At the QSGW level, chlorine [#14] (at 4.5 gigapascals) shows a calculated Eg (direct) of 5.254 eV.
According to B3LYP, Al3NbO7 [Cmcm] has an incompressibility of 112 GPa.
According to rev-vdW-DF2+SOC, FeB2 [P6/mmm] (on the lattice of MoB2) has a near-Fermi-level density of states (DOS, window half-width ≈ 0.2 eV) of 0.705 states/eV per atom, a largest local magnetic moment (spin contribution) of 2.563 Bohr magnetons and a largest orbital moment magnitude on any atom of 0.036 Bohr magnetons.
According to r2SCAN+rVV10, Mg3NCl2I [#6] (remark: without LO-TO splitting) has a top zone-centre optical mode of 633 1/cm.
According to HISS, Ta3Fe3Ni3AlGa2 [#44] (remark: doubtful: it includes the strain energy of another functional's geometry) has an enthalpy of mixing ΔH_mix from the F-43m end members TaFeNiAl and TaFeNiGa of 0.029 meV atom⁻¹.
According to HSE03, ZrPtPdZn [F-43m] has a V/N of 16.5 Å^3/atom.
According to r²SCAN, AgGaGeO4 [#82] (in the AgAlGeO4 lattice) has a mean NN distance of 1.844 Å and an average Ga-site bond length (4 nearest neighbors) of 1.829 Å.
According to HSE06, CsMgAgS2 [Cmme] (-3% biaxial strain in the (010) plane) has a V/N of 27.1 Å^3/atom.
At the PBEsol level, Ca2CuO4 [I4/mmm] (on the lattice of Sr2CuO4) (remark: without LO-TO splitting) shows a top zone-centre optical mode of 575 1/cm.
At the PBEsol level, NbW [#227] (-3% strain applied along the [001] axis) (remark: without LO-TO splitting) shows a top zone-centre optical mode of 258 1/cm.
Experiment gives GeO2 (P3121) a highest zone-centre phonon of 960 cm⁻¹ (Raman). According to PBEsol, hexagonal germanium dioxide (remark: without LO-TO splitting) has a top zone-centre optical mode of 903 1/cm.
According to HSEsol, La3CuN3 [#123] has a calculated Eg of 0.00 eV.